Computed values

Compound, Space group, System, Method, Remark, Result, experimental value
Zn4SSe2Te, R3m, "(11-20) surface, 8.0 Å film", HSE06, -, surface formation energy 0.27 J/m², -
LaSc2Rh9, C2/m, "(100) surface, 12.6 Å film", WC, doubtful: it includes the strain energy of another functional's geometry, surface formation energy 2.13 J/m², -
fluorite-type PtSn2, -, "In substituting for Pt, 1 of 8 replaced", OFR2, doubtful: it includes the strain energy of another functional's geometry, substitutional energy 2.48 eV, -
Ru2NiB2, P4/mbm, -, r²SCAN, -, density of states within about 0.4 eV of the Fermi energy 0.621 states/eV per atom, -
ordered KPbAs0.5Sb0.5, P3m1, "neutral Sb monovacancy, 24-atom host supercell", r²SCAN, "doubtful: the moment doesn't fit the electron count, so bands are partly filled on this k-mesh", net spin magnetisation per cell 0.844 μ_B; largest local magnetic moment (spin contribution) 0.101 μ_B, -
LaCu2BiO2Te2, P4mm, -, HISS, -, calculated widest band gap in the vicinity of the Fermi level 0.919 eV; calculated energy gap between occupied and unoccupied states 0.919 eV, -
YNbSi, I4/mmm, -, vdW-DF-C09, -, density of states within about 0.2 eV of the Fermi energy 1.136 states/eV per atom, -
PbSnSSe(11-20), R3m, 4.2 Å thick film, PBEsol, "doubtful: the cells may differ in a second way, such as a distortion that only some of them made, so their differences needn't come from the stated change", calculated lowest direct band-gap energy E_dir 1.406 eV, -
FeGa3 (iron trigallide), P42/mnm, "Mn substituting for Ga (3-fold site), 1 of 24 replaced", r2SCAN+rVV10, doubtful, net spin magnetisation per cell 6 μ_B; largest local magnetic moment (spin contribution) 4.005 μ_B, -
Zr6MnSn2, P-62m, "neutral Zr vacancy (13-fold site), 27-atom cell, from the pure elements", PBEsol, -, E_form 2.60 eV, -
ZnAl6SnN8, P-42m, "Ga substituting for Al (site 3 of 3), 1 in 12", HSE06, -, calculated widest band gap in the vicinity of the Fermi level 3.139 eV; calculated energy gap between occupied and unoccupied states 3.139 eV, -
BaGdAuSe3, Cmcm, "neutral Se vacancy (next to 2 Au, 2 Ba and 2 Gd), 36-atom cell, from the pure elements", PET-OMat-S (machine-learned potential), -, E_form 1.62 eV, -
SrCuSeF, P4/nmm, -, TPSSh, -, calculated widest band gap in the vicinity of the Fermi level 2.127 eV; calculated energy gap between occupied and unoccupied states 2.127 eV, "SrCuSeF (P4/nmm): optical gap 2.8 eV (at an unstated temperature, by optical transmission, on a film)"
BeHgS2, R3m, -, HSEsol, -, calculated widest band gap in the vicinity of the Fermi level 1.713 eV; calculated energy gap between occupied and unoccupied states 1.713 eV, -
YHf2N3(11-20), P-3m1, 4.9 Å thick film, PBEsol, -, surface formation energy 2.93 J/m², -
Ti2MoRu, P4/mmm, "neutral Ru monovacancy, 32-atom host supercell", r2SCAN+rVV10, -, density of states within about 0.4 eV of the Fermi energy 0.917 states/eV per atom, -